Simulation summary

Formula	Space group	Functional	Calculated band-gap energy [eV]	measured
Y15CoSe16S16	P1	HSE06	0.5	-
Li2PbGeS4	I-42m	DD-r2SCANH with spin-orbit coupling	2.5	band gap = 2.41 eV
Li2TcF6	P-31m	HSE06	4.5	-
In5As3S3	Cm	DD-r2SCANH with spin-orbit coupling	1.6	-